First-principles data

Task: estimate the rev-vdW-DF2 result for the Cl6 Pb2 Pd1(001) surface (P2_1/c, no. 14) (8.1 Å thick film) (remark: doubtful: it includes the strain energy of another functional's geometry).
Answer: surface energy per unit area 0.25 J/m2

Q: What does r2SCAN give for a neutral Se interstitial in Mo3 Nb1 Se6 Te2 (P3m1, no. 156) (36-atom supercell, referenced to the pure elements) (remark: doubtful: it includes the strain energy of another functional's geometry)?
A: The defect formation energy is 1.53 eV.

Task: estimate the BEEF-vdW result for the Cr1 O4 Sn1(100) surface (I-4m2, no. 119) (3.8 Å thick film).
Answer: largest local magnetic moment (spin contribution) 1.864 Bohr magnetons

Task: estimate the r2SCAN result for the Al3 Fe4 Ta1(110) surface (P4/mmm, no. 123) (10.3 Å thick film) (remark: doubtful).
Answer: E_vac − EF 4.68 eV

Task: estimate the PBEsol result for the (110) surface of V5Pd7 (C2/m) (10.3 Å film).
Answer: N(E) within ~0.2 eV of EF 1.151 states/eV per atom

Q: What does LDA give for ordered MoS0.6Se1.4 (Cm, no. 8) (remark: doubtful: it includes the strain energy of another functional's geometry)?
A: The E_form is -0.80 eV atom⁻¹.

Task: estimate the HSEsol result for a Mn dopant on a Rh site in Bi2 Rh3 S2 (R-3m, no. 166) (1 out of 12) (remark: doubtful).
Answer: net μ_spin per cell 6.305 Bohr magnetons

Q: What does PBEsol give for a neutral In vacancy (site 4 of 5) in In5GaAs3Sb3 (Cm) (36-atom cell)?
A: The average outward displacement of the defect's nearest neighbors is -0.401 angstrom and the maximum atomic displacement in the host lattice is 0.715 angstrom.

Task: estimate the r2SCAN result for a Zn dopant on an Ag site in Ag2 Al9 Ti1 (P4/mmm, no. 123) (1 out of 8).
Answer: ΔE_sub -0.30 eV

Task: estimate the TASK result for a neutral P vacancy (site 3 of 5) in Al1 As1 B5 P5 (Pm, no. 6) (simulation box of 24 atoms) (remark: doubtful: the cell, or its vacuum, may be too small for this result).
Answer: calculated largest Eg near the Fermi energy 0.507 eV

Q: What does TM give for a neutral interstitial O atom in Au1 Hf1 (P4/nmm, no. 129) (simulation box of 32 atoms)?
A: The N(E) within ~0.4 eV of EF is 0.463 states/eV per atom.

Task: estimate the r2SCAN result for a Ga dopant on an Al site (site 6 of 7) in Al4 Mo1 (Cm, no. 8) (1 out of 24).
Answer: cell length a 5.242 angstrom, b lattice parameter 17.71 angstrom, lattice parameter c 5.200 angstrom, average distance from the impurity site to the 12 nearest atoms 2.853 angstrom and change in average atomic volume 0.138 %

Q: What does r2SCAN+SOC give for the Ag4 Hf1 Sc1(110) surface (P4/mmm, no. 123) (9.9 Å thick film)?
A: The N(E) within ~0.2 eV of EF is 0.656 states/eV per atom.

Q: What does HSE03 give for a neutral Rh-on-Cu antisite (site 1 of 2) in TaRhCu2 (I-4m2) (36-atom cell)?
A: The N(E) within ~0.4 eV of EF is 0.398 states/eV per atom.

Q: What does r2SCAN give for a Sn dopant on an In site (next to 1 As and 5 Sb) in As3 In7 Sb4 (C2/m, no. 12) (1 out of 21)?
A: The N(E) within ~0.4 eV of EF is 0.482 states/eV per atom.

Experimentally, LiO2 (Fm-3m) has a volume of 8.59 Å³/atom (diffraction).
Q: What does r2SCAN+D4 give for pyrite-type lithium superoxide?
A: The mean atomic volume is 9.0 Å³/atom.

Task: estimate the HSE03 result for the Hf3 N1 Zr6(010) surface (Cmc2_1, no. 36) (8.4 Å thick film).
Answer: N(E) within ~0.2 eV of EF 0.775 states/eV per atom

Task: estimate the SG4 result for the ordered Sr0.5Ca0.5CuAs(11-20) surface (P-3m1, no. 164) (8.3 Å thick film).
Answer: E_vac − E_VBM 3.44 eV

Q: What does HSE06 give for the Ge2 Pd7 Sc1(100) surface (I4/mmm, no. 139) (8.0 Å thick film) (remark: doubtful: it includes the strain energy of another functional's geometry)?
A: The surface energy per unit area is 1.38 J/m2.

Q: What does r2SCAN give for a Zn dopant on an Al site in β-nickel monoaluminide (6.25% Zn doping)?
A: The cell length a is 2.861 angstrom, the average distance from the impurity site to the 8 nearest atoms is 2.499 angstrom and the change in average atomic volume is 0.016 %.

Q: What does HSE06 give for Ga substituting for Sn in Tl2Sn2S3 (C2/c) (1 in 8) (remark: doubtful: it includes the strain energy of another functional's geometry)?
A: The ΔE_sub is 0.79 eV.

Q: What does r2SCAN+rVV10 give for F6 Mn1 Na1 Rb2 (I4/mmm, no. 139) (remark: doubtful: it includes the strain energy of another functional's geometry)?
A: The E_form is -3.09 eV atom⁻¹.

Q: What does BEEF-vdW give for a neutral Ta interstitial in S3 Se5 Ta1 W3 (Cm, no. 8) (24-atom supercell, referenced to the pure elements) (remark: doubtful: it includes the strain energy of another functional's geometry)?
A: The defect formation energy is 2.13 eV.

Task: estimate the HSE06 result for Al4 Ni1 Sc2 Si2 (I4/mmm, no. 139).
Answer: calculated E_gap 0.00 eV